Calculations on the zinc gallium aluminum oxide Zn2Ga3AlO8 in R-3m, rhombohedral with PBEsol yield a hole conductivity effective mass (directional harmonic mean) of 1.971 m0.
With PBE, we obtain for RuPtAg2Al8 in C2 (on the lattice of RuPtCu2Al8) a mean distance to the closest neighbouring atom of 2.565 Å and an avg. NN distance at the Ag site (10 neighbors) of 2.601 Å.
Calculations on Al4SbPAs2 in Pm, monoclinic ((001) biaxial strain, ε = -3%) with PBEsol yield a longest center-to-vertex distance in the Sb coordination polyhedron of 2.603 Å and a strain perpendicular to the (001) plane of 1.732 %.
With B3LYP, we obtain for layered hexagonal AlN (+2.4% uniaxial strain parallel to [0001]) a theoretical smallest valence-to-conduction band gap at the same k-point of 4.979 eV. As measured, AlN (F-43m) has a smallest direct gap of 5.93 eV (film, spectroscopic ellipsometry).
Calculations on InOBr in Pmmn, orthorhombic with HSE06@PBE yield a theoretical smallest valence-to-conduction band gap at the same k-point of 3.268 eV.
With PBEsol, we obtain for Ti4CN3 in Cmmm, orthorhombic ((010) biaxial strain, ε = -0.8%) a near-Fermi-level density of states (DOS, window half-width ≈ 0.2 eV) of 0.349 states/eV per atom, an energy difference ΔE with respect to the unstrained lattice of 2.827 meV atom⁻¹ and a direction-averaged in-plane stress σip (positive for tension) of -5.916 GPa.
Calculations on CdSnO2 in I4mm (on the lattice of MgSnO2) with PBE+D3(BJ) yield a second-order elastic constant C11 of 110.6 GPa, a second-order elastic constant C12 of 133.6 GPa, a second-order elastic constant C13 of 101.2 GPa, a second-order elastic constant C33 of 220.5 GPa and a second-order elastic constant C44 of 6.08 GPa.
With SevenNet-0 (machine-learned potential), we obtain for intermetallic MgHf2Nb in Pmm2, orthorhombic a shear modulus (VRH average) of 17.72 GPa and a Hill-averaged Young's modulus of 49.92 GPa.